Calculated properties

optB88-vdW+SOC gives MnPt3 in P4/mmm, no. 123 ((001) in-plane biaxial strain of +2.4%) a density of states within about 0.4 eV of the Fermi level of 0.892 states/eV per atom, a largest spin moment on one atom of 3.252 μB and a largest orbital moment on one atom, in size of 0.057 μB. In experiments on unstrained MnPt3 (Pm-3m), the ordered moment is 3.6 μB (for Mn, 77 K, neutron diffraction with magnetization).
rVV10 predicts that CaRuAs in P4/nmm has a density of 5.831 g/cm³, a mean distance to the nearest neighbour of 2.711 Å, a lattice constant a of 4.250 Å, a lattice constant c of 6.813 Å and a mean distance from the Ca site to its 8 nearest neighbours of 3.089 Å.
rev-vdW-DF2 predicts that Ca2TeCl2 in P-3m1, no. 164 has a bulk modulus of 38 GPa.
r2SCAN meta-GGA predicts that Y3CuAg2Mg3 in P-62m, no. 189 has a formation energy of -0.28 eV/atom.
MACE-MPA-0 (machine-learned potential) predicts that FeNiZn4Cd2 in P4/mmm, no. 123 has a formation energy of 0.07 eV/atom.
HSE06 hybrid DFT predicts that NaIn4I5 in R-3m, no. 166 ((0001) in-plane biaxial strain of +3.6%) has a lattice constant a of 5.052 Å, a lattice constant c of 58.08 Å, a density of 4.335 g/cm³, a mean distance to the nearest neighbour of 3.482 Å, a shortest distance from Na to its first shell of neighbours of 3.373 Å and a longest distance from Na to its first shell of neighbours of 3.373 Å.
DFT (PBEsol) predicts that Ti3NbN in Pm-3m, no. 221 (fixed Hf3NbN cell) has a density of states within about 0.2 eV of the Fermi level of 0.726 states/eV per atom, a shear modulus (Hill average) of 45.36 GPa, a Young's modulus (Hill average) of 113.8 GPa, an elastic constant C11 of 106.8 GPa, an elastic constant C12 of 62.11 GPa and an elastic constant C44 of 72.58 GPa.
r2SCAN+D3(BJ) gives TiSn2NbTe8 in P3m1, no. 156 a density of 6.473 g/cm³, a mean distance to the nearest neighbour of 2.863 Å, a lattice constant a of 3.930 Å, a lattice constant c of 26.83 Å and a mean distance from the Te site to its 3 nearest neighbours of 2.864 Å.
GW (G0W0@HSE06) gives SbP3Se6 in P21/m a calculated band gap of 0.74 eV.
HSE06+D3(BJ) predicts that C9H6FeO8 in P-1, no. 2 (at p = 1 GPa) has a calculated band gap of 3.67 eV.
DFT (PBEsol) predicts that rock-salt neptunium monosulfide (+2.4% equibiaxial strain in (001), other strain components zero) has a lowest optical phonon at the zone centre (negative if imaginary) of 276.1 cm⁻¹.
HSE06 hybrid DFT gives Os9O10 in P-1 (remark: doubtful: it includes the strain energy of another functional's geometry) a formation energy of -0.03 eV/atom.
SevenNet-0 (machine-learned potential) gives Pd5Au2Cu in I4/mmm (+1.5% uniaxial strain along [100]) a volume of 15.7 Å³/atom.
DFT (PBEsol) predicts that Cd5S2Se2Te in P-1, no. 2 has a density of states within about 0.4 eV of the Fermi level of 0.185 states/eV per atom.
WC predicts that SbVO4 in I41/a, no. 88 (remark: doubtful: it includes the strain energy of another functional's geometry) has a formation energy of -1.90 eV/atom.
r2SCAN meta-GGA predicts that nickel digermanide in Fm-3m, no. 225 has a density of states within about 0.2 eV of the Fermi level of 0.344 states/eV per atom, a mean Fermi velocity of 8.343 10⁵ m/s, a shear modulus (Hill average) of 36.47 GPa, a Young's modulus (Hill average) of 99.59 GPa, an elastic constant C11 of 167.7 GPa and an elastic constant C12 of 100.8 GPa.
PBEsol+U gives BaMnOsO6 in P312, no. 149 ((0001) in-plane biaxial strain of -1.5%) a net magnetic moment of 0.56 μB/atom.
DFT (PBEsol) gives Pt3Pd4Ge4 in P3m1, no. 156 a formation energy of -0.38 eV/atom.
r2SCAN meta-GGA gives Ga2Sc3N5 in C2/m (+3% biaxial strain in the (010) plane, other dimensions held) a calculated band gap of 1.53 eV.
DFT (PBEsol) predicts that Zr2CoSi2 in C2/m (+1.5% uniaxial strain along [001], other dimensions held) has a density of states within about 0.2 eV of the Fermi level of 0.715 states/eV per atom, an energy relative to the unstrained cell of 3.203 meV/atom and a uniaxial stress, positive in tension of 4.319 GPa.
DFT (PBEsol) gives KAgCl3 in R-3c, no. 167 (initial space group R3c) a volume of 24.8 Å³/atom.
r2SCAN meta-GGA predicts that HfZr3Ti3Tl in P3m1, no. 156 has a density of 7.997 g/cm³, a mean distance to the nearest neighbour of 2.995 Å, a lattice constant a of 6.202 Å, a lattice constant c of 9.975 Å and a mean distance from the Tl site to its 12 nearest neighbours of 3.094 Å.
OFR2 gives orthorhombic TiNiSi in Pnma, no. 62 (+1% [100] uniaxial strain) a density of states within about 0.4 eV of the Fermi level of 0.520 states/eV per atom.
DFT-LDA predicts that Ba2In6Cd in P-3m1, no. 164 has a density of states within about 0.2 eV of the Fermi level of 0.521 states/eV per atom.
HSE06 hybrid DFT gives C4H10Cl2N10Zn in C2/c, no. 15 (at p = 8 GPa) a calculated smallest direct gap of 5.729 eV.
SCAN gives HfNbS4 in P-3m1, no. 164 a density of states within about 0.4 eV of the Fermi level of 0.350 states/eV per atom.
PET-OMat-S (machine-learned potential) predicts that YPt2Si in P63/mmc, no. 194 has a volume of 18.4 Å³/atom.
DFT (PBEsol) gives MnRh3Al2 in P4/mmm, no. 123 (remark: not the ground state) a lowest optical phonon at the zone centre (negative if imaginary) of 115.1 cm⁻¹.
DFT (PBEsol) predicts that NbCr6Mo in P4/mmm, no. 123 has a density of 8.317 g/cm³, a mean distance to the nearest neighbour of 2.527 Å, a lattice constant a of 4.133 Å, a lattice constant c of 5.854 Å and a mean distance from the Cr site to its 8 nearest neighbours of 2.532 Å.
DFT (PBEsol) gives TiZnPb2 in P4/mmm, no. 123 a bulk modulus of 73 GPa.
r2SCAN0 gives HfGeO4 in I41/a an onset of strong absorption (10 per μm) of 7.746 eV, a reflectance at 589 nm of 9.863 %, a refractive index at 589 nm of 1.916, an extinction coefficient at 589 nm of 0.000, a refractive index at 193 nm of 2.166 and an extinction coefficient at 193 nm of 0.000.
BEEF-vdW predicts that scheelite-type CaMoO4 in I41/a has a hole mass (harmonic mean over directions) of 2.417 m_e.